DFT results

## CuAlSnSe4 (space group I-4)
DFT-HSE06 results
formation energy: -0.63 eV per atom

## HfMo2Si3C6 (space group P3m1)
DFT-HSE06 results
remark: doubtful: it includes the strain energy of another functional's geometry
formation energy: 0.10 eV per atom

## calcite-type InBO3 (space group R-3c), -1% uniaxial strain along [1-100]
DFT-PBEsol results
volume: 10.4 Å³ per atom
observed: unstrained InBO3 (R-3c): volume = 10.36 Å³/atom (296 K, diffraction)

## CaLaPt2Ni6B2 (space group P6/mmm), ε_biax = -1% in the (0001) plane
DFT-r2SCAN results
lattice constant a: 5.105 Å
lattice constant c: 7.078 Å
density: 9.804 g/cm³
mean distance to the nearest neighbour: 2.260 Å
shortest distance from La to its first shell of neighbours: 2.947 Å
longest distance from La to its first shell of neighbours: 2.947 Å